DFT results

- CsCl-type iron monosilicide (110) surface, 9.7 Å film: HSE06 calculated VBM–CBM gap 0.00 eV [experiment: bulk FeSi (cubic, P213): band gap 0.06 eV (single crystal, electrical resistivity)]
- tetragonal Zr3RuRh2 in P4/mmm, no. 123, Va_Zr (q = 0) (next to 8 Rh), 24-atom cell: HSE06 N(E) within ~0.4 eV of EF 0.533 states/eV per atom
- trigonal Ni2Au3CuSn6 in P-31m, no. 162: SevenNet-0 (machine-learned potential) incompressibility 89 GPa
- trigonal Mo2SnS6 in P3m1, no. 156, Fe_Mo (site 1 of 2), 1 in 8: MACE-MPA-0 (machine-learned potential) (remark: doubtful: it includes the strain energy of another functional's geometry) energy of substitution 2.43 eV
- Pd5Sn, thin film exposing the (110) face, about 9 Å thick ({111} on the underlying cubic axes), with Pt for the outermost Pd: HSEsol work function 5.50 eV
- rhombohedral Mo3Se4 in R-3, no. 148: CAM-B3LYP (remark: doubtful) calculated largest energy gap near the Fermi level 2.373 eV [experiment: band gap 0 eV (Chevrel phase, a metal, no gap)]
- trigonal Sr3Ag2Zn2P4 in P-3m1, no. 164, Se_P (4-fold site), 1 in 16: vdW-DF-C09 (remark: doubtful: it includes the strain energy of another functional's geometry) energy of substitution -0.40 eV
- YIrSn in Pnma: SevenNet-l3i5 (machine-learned potential) average volume per atom 21.6 Å³/atom
- cubic TaIrZn2 in F-43m, no. 216, Al_Zn (next to 4 Ir and 4 Zn), 1 in 16: LMBJ (remark: doubtful: the moment doesn't fit the electron count, so bands are partly filled on this k-mesh) calculated largest energy gap near the Fermi level 0.212 eV, calculated highest occupied to lowest unoccupied eigenvalue gap 0.000 eV
- PbSnSeTe in R-3m, P substituting for Te (next to 6 Sn), 1 in 8: r²SCAN (remark: doubtful: the cells may differ in a second way, such as a distortion that only some of them made, so their differences needn't come from the stated change) cell parameter a 4.431 angstrom, length of lattice vector c 43.15 angstrom, average distance from the dopant site to its 6 nearest neighbors 2.936 angstrom, atomic volume change ΔΩ/Ω0 -1.506 %
- tetragonal Zr4ZnGa in I422, no. 97, Sn_Ga, 1 in 4: PBEsol N(E) within ~0.4 eV of EF 1.149 states/eV per atom
- cubic Ca3GaN in Pm-3m, no. 221, O_N, 1 in 7: r²SCAN cell parameter a 4.841 angstrom, average distance from the dopant site to its 6 nearest neighbors 2.449 angstrom, atomic volume change ΔΩ/Ω0 -0.674 %
- monoclinic Ag6ZnGa5 in C2/m, no. 12, Va_Ga (q = 0) (next to 6 Ag, 5 Ga and 1 Zn), 36-atom cell, from the pure elements: PET-OMAD-S (machine-learned potential) (remark: doubtful: it relaxed to a cell whose proportions differ from the given one's by over 8%) formation energy 0.51 eV
- monoclinic MgPb4Se5 (010) surface in C2/m, no. 12, 8.4 Å film: WC (remark: doubtful: it includes the strain energy of another functional's geometry) surface energy γ 0.45 J/m2
- monoclinic Sr3Mg2In9 in C2/m, no. 12, Ag_In (8-fold site), 1 in 18: r²SCAN energy of substitution 0.00 eV
- trigonal Sn4S5Te3 in P3m1, no. 156, S_i (q = 0), 36-atom cell: HSE06+D3(BJ) N(E) within ~0.4 eV of EF 0.168 states/eV per atom
- orthorhombic La2Ti3MnB4 in C222, no. 21: MACE-MPA-0 (machine-learned potential) Hill shear modulus 29.93 GPa, Hill-averaged Young's modulus 78.40 GPa, max. Γ phonon freq. (computed cell) 474.7 cm^-1, ΔE_mix vs. I4/mmm LaMn2B2 and I4/mmm LaTi2B2 35.63 meV/atom, νH 0.310, vL (polycrystal) 4.445 km s⁻¹
- CdHg3Se3Te in R3m, neutral Cd vacancy, 32-atom cell, from the pure elements: PBEsol (remark: doubtful) formation energy 2.23 eV
- spinel magnesium orthogermanate, Cu_Ge, 25% Cu: HSE06 cell parameter a 8.267 angstrom, average distance from the dopant site to its 4 nearest neighbors 1.835 angstrom, atomic volume change ΔΩ/Ω0 0.724 %
- monoclinic Sr2In3Bi2 (100) surface in C2/m, no. 12, 16.8 Å film: r²SCAN surface energy γ 0.38 J/m2
- cubic ZnPo (zinc polonide) in F-43m, no. 216, Po_Zn (q = 0), 32-atom cell: HSE06 calculated largest energy gap near the Fermi level 0.672 eV, calculated highest occupied to lowest unoccupied eigenvalue gap 0.000 eV
- Pt3Zn2, thin film exposing the (0001) face, about 11 Å thick ({111} on the underlying cubic axes): SCAN+rVV10 calculated VBM–CBM gap 0.00 eV
- monoclinic Pd6Au5Ag (001) surface in P2/m, no. 10, 20.6 Å film: PBEsol N(E) within ~0.2 eV of EF 0.719 states/eV per atom
- tetragonal CsAgCl3 in I4/mmm, no. 139, Ag_Cl (q = 0) (5-fold site), 40-atom cell: AM05 N(E) within ~0.4 eV of EF 0.257 states/eV per atom
- WCo3, thin film exposing the (100) face, about 8 Å thick ({0001} on the underlying hexagonal axes), with Ir for the outermost Co: PBEsol total magnetic moment per atom 0.21 μB/atom
- trigonal Mo4S7Te in P3m1, no. 156, Va_S (q = 0) (site 4 of 7), 36-atom cell, from the pure elements: rVV10 formation energy 3.14 eV
- hexagonal Sc5As3 in P6_3/mcm, no. 193, Va_Sc (q = 0) (8-fold site), 48-atom cell: HSE06 N(E) within ~0.4 eV of EF 0.531 states/eV per atom
- PdAu3Sn6 in P3m1: PBEsol N(E) within ~0.2 eV of EF 0.422 states/eV per atom, Hill shear modulus 19.46 GPa, Hill-averaged Young's modulus 54.27 GPa, elastic constant C11 110.2 GPa, elastic constant C12 77.38 GPa, elastic constant C13 68.95 GPa
- hexagonal ZrTaAlC (10-10) surface in P6_3mc, no. 186, 8.2 Å film: PBEsol surface energy γ 2.77 J/m2
- monoclinic CoFCl in P2_1/m, no. 11: sX-LDA calculated VBM–CBM gap 5.64 eV
- hexagonal MnFe (11-20) surface in P-6m2, no. 187, 4.9 Å film: PBEsol+SOC (remark: doubtful) total magnetic moment per atom 1.04 μB/atom
- Mg5In2Sn2, thin film exposing the (001) face, about 12 Å thick (on the ordered crystal's own axes), with Cd for the outermost In: LDA work function 3.90 eV